cubic HfO2 in Fm-3m | DFT-PBEsol | electron effective mass 0.81 m_0
RuNiGe2 in P4/mmm | DFT-PBEsol | lattice parameter a 3.009 Å | c-axis lattice parameter 5.734 Å | density ρ 9.758 g/cm^3 | mean nearest-neighbor separation 2.548 Å | smallest first-neighbour distance of germanium 2.531 Å | longest center-to-vertex distance in the Ge coordination polyhedron 3.009 Å
Pb9TiO11 in P4 | PBE+D3(BJ) | electron effective mass 0.46 m_0
NaAgTe in P4/nmm | DFT-PBE | ΔHf -0.55 eV/atom
chalcopyrite CuInSe2 in I-42d, at 0.5 GPa | SevenNet-l3i5 (machine-learned potential) | lowest optical-branch frequency at the BZ center (negative for an imaginary mode) 52.88 cm⁻¹
MgGeN2 in R-3m, +2% biaxial strain in the (0001) plane, other dimensions held | DFT-PBEsol | calculated lowest direct band-gap energy E_dir 2.474 eV [experiment: MgGeN2 (Pna21): band gap 4.28 eV (film, optical transmittance)]
WC-type niobium(III) nitride, using the WN cell parameters | DFT-PBEsol | D(E) averaged from about 0.2 eV below to about 0.2 eV above EF 0.103 states/eV per atom
GaFeO3 in R-3, -4.5% [1-100] uniaxial strain | DFT (LDA) | highest spin moment of any atom 4.006 μ_B [experiment: unstrained GaFeO3 (Pna21): ordered moment 3.9 μB (for Fe, Fe1 site)]
KCoGeO4 in Pna2_1 | PBE+U | ΔHf -1.84 eV/atom
ZnGeSb2 in I-42d, on the lattice of ZnSnSb2 | DFT-PBE | calculated band gap 0.00 eV
beta-trisilicon tetranitride, shear strain of +0.75% between the [11-20] and [1-100] directions | DFT-PBE | mean nearest-neighbor separation 1.744 Å | smallest first-neighbour distance of silicon 1.741 Å | longest center-to-vertex distance in the Si coordination polyhedron 1.749 Å
GaAl2Sb3 in I-4m2 | DFT-PBEsol | C13 39.50 GPa | C33 80.55 GPa | C44 37.41 GPa | Poisson's ratio (Hill) 0.265 | Vickers hardness HV from an empirical formula 4.469 GPa | polycrystalline longitudinal sound velocity 4.464 km/s
α-titanium | rev-vdW-DF2 | compression modulus 118 GPa [experiment: bulk modulus 108 GPa (polycrystal, annealed, commercial purity)]
SrGa2 (strontium digallide) in P6/mmm | DFT-r2SCAN | lowest optical-branch frequency at the BZ center (negative for an imaginary mode) 72.00 cm⁻¹
Li2HfMoO6 in R3, (0001) biaxial strain, ε = -1.6% | PET-OMat-S (machine-learned potential) | volume 11.2 A^3/atom
TiCrAlC in P3m1, -1.5% [0001] uniaxial strain | SevenNet-0 (machine-learned potential) | volume 12.4 A^3/atom
FeNi5 in P-3m1, at 4 GPa | DFT-PBE | volume strain εV -1.954 %
Sc2FeO3S in P-6m2 | DFT-PBEsol | magnetic moment per atom 0.55 μ_B/atom
Sc2InGaO6 in P-6m2 | mBJ (remark: doubtful) | hole conductivity effective mass (directional harmonic mean) 1.469 m_0
ZnSiN2 in P3m1, -1.2% biaxial strain in the (0001) plane | GW (G0W0@PBE) | calculated lowest direct band-gap energy E_dir 1.890 eV
RuCoIr2Si8 in P2/m | PET-OMat-S (machine-learned potential) | lowest optical-branch frequency at the BZ center (negative for an imaginary mode) 56.48 cm⁻¹
Ti3C2Ge in P63/mmc, -0.8% biaxial strain in the (0001) plane | DFT-PBEsol | lattice parameter a 3.043 Å | c-axis lattice parameter 17.80 Å | density ρ 5.592 g/cm^3 | mean nearest-neighbor separation 2.195 Å | smallest first-neighbour distance of germanium 2.726 Å | longest center-to-vertex distance in the Ge coordination polyhedron 3.043 Å [experiment: unstrained Ti3C2Ge (P63/mmc): a = 3.09, c = 17.764 Å (powder X-ray diffraction), density 5.55 g/cm³ (theoretical density from lattice parameters)]
YInGaSb3 in C2/m | PET-OMat-S (machine-learned potential) | compression modulus 41 GPa
SnN in Fm-3m | WC | volume 14.1 A^3/atom